rev-vdW-DF2 gives chromium(II) orthosilicate (Cr₂SiO₄) (Fddd, No. 70) a ΔH_f of -2.07 eV/atom. When KFeO2 (Pbca) is measured, the formation enthalpy is -1.79 eV/atom (298 K, thermochemical tables). r²SCAN+D3 gives KFeO2 (Pbca) a ΔH_f of -1.83 eV/atom. Experiment gives Na2WO4 (Fd-3m) a formation enthalpy of -1543.9 kJ/mol. GGA-PBE gives cubic sodium tungstate a ΔH_f of -2.17 eV/atom. optB88-vdW gives tetragonal CsAuBr₃ perovskite a ΔH_f of -0.95 eV/atom. When CaWO4 (I41/a) is measured, the formation enthalpy is -1645.2 kJ/mol, or -2.8419 eV/atom (scheelite, 298.15 K). vdW-DF-cx gives tetragonal calcium tungstate a ΔH_f of -2.75 eV/atom. In experiments on CdTe (F-43m), the formation enthalpy is -22.1 kcal/mol (zincblende). GGA-PBEsol predicts that cadmium telluride (CdTe) has a ΔH_f of -0.39 eV/atom. SCAN predicts that Na₂Ga₂GeS₆ (Fdd2, No. 43) has a ΔH_f of -0.94 eV/atom. When Li2BeF4 (R-3) is measured, the formation enthalpy is -2274 kJ/mol (298 K). r²SCAN gives phenakite-type FLiBe a ΔH_f of -3.33 eV/atom. As measured, FeAl2O4 (Fd-3m) has a formation enthalpy of -470 kcal/mol (298 K). LAK gives iron aluminate spinel a ΔH_f of -2.73 eV/atom. r²SCAN predicts that mercury indium sulfide (HgIn₂S₄) (Fd3̄m, No. 227) has a ΔH_f of -0.64 eV/atom. vdW-DF3-opt2 gives barium magnesium tantalate (Ba₃MgTa₂O₉) (P3̄m1, No. 164) a ΔH_f of -3.27 eV/atom. When CdSe (P63mc) is measured, the formation enthalpy is -136 kJ/mol, or -0.705 eV/atom (hexagonal). LAK predicts that wurtzite CdSe (P63mc) has a ΔH_f of -0.84 eV/atom. Experimentally, CdSnP2 (I-42d) has a formation enthalpy of -89.8 kJ/mol. GGA-PBE predicts that chalcopyrite CdSnP2 (I-42d) has a ΔH_f of -0.12 eV/atom. In experiments on SnSe2 (P-3m1), the formation enthalpy is -124.7 kJ/mol (298 K). r²SCAN predicts that CdI2-type tin diselenide has a ΔH_f of -0.42 eV/atom. Experiment gives HgF2 (Fm-3m) a formation enthalpy of -100 kcal/mol (298 K). RPA predicts that HgF2 (Fm-3m) (on the r2SCAN structure) has a ΔH_f of -1.51 eV/atom. In experiments on AuSn (P63/mmc), the formation enthalpy is -30.5 kJ/mol (at 273 K, by metal solution calorimetry). optB88-vdW gives NiAs-type AuSn a ΔH_f of -0.18 eV/atom.